We ran DFT (r2SCAN) on Mg2ZnTe3 (P-3m1) and found that its density is 5.412 g/cm³, its average nearest-neighbor distance ⟨d_NN⟩ is 2.924 Å, its unit-cell edge length a is 4.152 Å, its c-axis length is 10.21 Å and its average of the 6 shortest interatomic distances from the Te site is 2.940 Å.

When In2B4As3N3 (P3m1) is calculated with hybrid DFT (HSE06), the V/N is 12.3 Å³ per atom.

We ran DFT-LDA on BiO2 (C2/c) (+1% uniaxial strain along [001]) and found that its V/N is 14.0 Å³ per atom. Experimentally, unstrained BiO2 (C2/c) has a volume of 13.98 Å³/atom (diffraction).

When Y6WO12 (R-3) is calculated with DFT (PBEsol) (remark: without LO-TO splitting), the highest optical phonon frequency at Γ is 782 cm-1.

We ran DFT (PBEsol) on SrAcInO4 (I4mm) and found that its m_e* is 0.31 m_0.

When BaTiN2 (I-42d) is calculated with DFT-LDA, the ΔE_f is -1.56 eV atom⁻¹.

We ran mBJ on ordered Mg0.25Hg0.75S0.5Te0.5 (Pm) and found that its calculated bandgap energy is 0.52 eV.

We ran vdW-DF-cx on Cd2Fe3Si (R-3m) (+2.4% (0001) biaxial strain) and found that its density of states within about 0.2 eV of the Fermi energy is 0.775 states/eV per atom, its DOS spin polarization near E_F is -56.05 %, its highest spin magnetic moment among all atomic sites is 2.072 μB and its mean biaxial stress (tension positive) is 5.608 GPa.

When BeMg4Se3Te2 (Imm2) is calculated with DFT (PBEsol) (remark: without LO-TO splitting), the highest optical phonon frequency at Γ is 453 cm-1.

We ran DFT (r2SCAN) on BaPt2Au3 (Cmmm) and found that its density of states within about 0.4 eV of the Fermi energy is 0.316 states/eV per atom, its frequency of the highest optical mode at Γ in the computed cell is 182.2 cm-1 and its mixing enthalpy with respect to P6/mmm BaPt5 and P6/mmm BaAu5 is -47.55 meV per atom.

When β-molybdenum digermanide (I4/mmm) (-1.2% uniaxial deformation along [100]) is calculated with PET-MAD-S 1.6 (machine-learned potential), the V/N is 14.9 Å³ per atom. As measured, unstrained MoGe2 (Pnma) has a volume of 15.65 Å³/atom (diffraction).

We ran PET-MAD-S 1.6 (machine-learned potential) on MgGeF6 (magnesium hexafluorogermanate) (Fm-3m) and found that its arithmetic mean of the Voigt and Reuss shear moduli is 47.07 GPa, its VRH Young's modulus is 119.8 GPa, its second-order elastic constant C11 is 213.1 GPa, its second-order elastic constant C12 is 24.76 GPa, its second-order elastic constant C44 is 28.41 GPa and its Poisson's ratio (Hill) is 0.272.

When WCo3Si4 (R3) is calculated with PET-OMat-S (machine-learned potential) (remark: without LO-TO splitting), the highest optical phonon frequency at Γ is 437 cm-1.

We ran hybrid DFT (HSE06) on ZnNiGaAl (P4mm) and found that its frequency of the lowest Γ-point optical mode (negative values denote imaginary frequencies) is 120.6 cm-1.

When antiperovskite Co3InN is calculated with mTASK, the density of states within about 0.2 eV of the Fermi energy is 0.307 states/eV per atom, the DOS spin polarization near E_F is -48.66 % and the highest spin magnetic moment among all atomic sites is 1.123 μB.

We ran DFT-LDA on Ta2GeC (P63/mmc) and found that its V/N is 13.6 Å³ per atom.

When HgGaF4 (P-1) is calculated with rVV10, the V/N is 14.7 Å³ per atom.

We ran hybrid DFT (HSE06) on BeHg2ZnTe4 (R3m) (+2.4% (10-10) biaxial strain) and found that its calculated direct band gap is 0.577 eV, its E(ε) − E(0) is 8.794 meV per atom and its mean biaxial stress (tension positive) is 1.901 GPa.

We ran DFT (PBEsol) on CoNiZnSn (F-43m) (remark: without LO-TO splitting) and found that its highest optical phonon frequency at Γ is 218 cm-1.

When LiAgIn2SeS3 (P1) is calculated with DFT (r2SCAN), the harmonic average of the effective mass of holes over crystal directions is 0.524 m_0, the frequency of the highest optical mode at Γ in the computed cell is 351.1 cm-1 and the mixing enthalpy with respect to I-4 LiAgIn2S4 and I-4 LiAgIn2Se4 is 2.038 meV per atom.

We ran DFT (PBEsol) on ordered GeS0.25Se0.25Te0.5 (R3m) (-1.5% (0001) biaxial strain) and found that its frequency of the lowest Γ-point optical mode (negative values denote imaginary frequencies) is 54.11 cm-1.

When In2Al5N4As3 (Cm) is calculated with optB86b-vdW (remark: doubtful: it includes the strain energy of another functional's geometry), the ΔE_f is -0.58 eV atom⁻¹.

When ZrTa2C3 (Immm) is calculated with SevenNet-0 (machine-learned potential), the frequency of the lowest Γ-point optical mode (negative values denote imaginary frequencies) is 79.87 cm-1.

We ran hybrid DFT (HSE06) on Mn2IrSn (F-43m) (remark: not the ground state) and found that its ΔE_f is -0.29 eV atom⁻¹.